DFT results

Task: estimate the r2SCAN+rVV10 result for CPb$_{2}$Si in No. 8 (remark: doubtful: it includes the strain energy of another functional's geometry).
Answer: E$_{form}$ 0.61 eV per atom

Q: What does revTPSS give for Bi$_{3}$Sr$_{5}$ in No. 193?
A: The electronic DOS in a window of about ±0.4 eV centered on the Fermi energy is 0.313 states/eV per atom.

Q: What does PBE give for GeMg$_{2}$O$_{6}$Ti in No. 146 (at the lattice parameters of Mg$_{2}$SnGeO$_{6}$)?
A: The mean distance to the closest neighbouring atom is 1.946 Å and the mean Ti-site bond distance (CN = 6) is 2.017 Å.

Task: estimate the PET-OMat-S (machine-learned potential) result for ordered W$_{0.5}$Mo$_{0.5}$As$_{0.5}$P$_{0.5}$ in No. 25 (+1.5% axial strain in the [010] direction).
Answer: energy relative to the unstrained structure 3.446 meV/atom and axial stress under uniaxial loading (tensile positive) 4.255 GPa

Q: What does LDA give for ordered Mg$_{0.5}$Zn$_{0.5}$O in No. 160 ((10$\bar{1}$0) in-plane biaxial strain of +2%, no out-of-plane cell relaxation)?
A: The computed bandgap energy is 1.43 eV.
In experiments on Mg0.5Zn0.5O (alloy, P63mc), the band gap is 4.5 eV (film).

Task: estimate the PBE result for NbO$_{5}$P in No. 129 (+4.5% [001]/[100] shear strain).
Answer: computed minimum direct band gap 3.515 eV

Q: What does AM05 give for Ge$_{3}$O$_{9}$Sn$_{2}$Zr in No. 164?
A: The electron band mass is 0.47 m₀.

Task: estimate the HSE06 result for Br$_{3}$InNi in No. 62 (remark: doubtful: the step to a band edge, which was taken from another method's bands, may not hold here).
Answer: computed bandgap energy 1.49 eV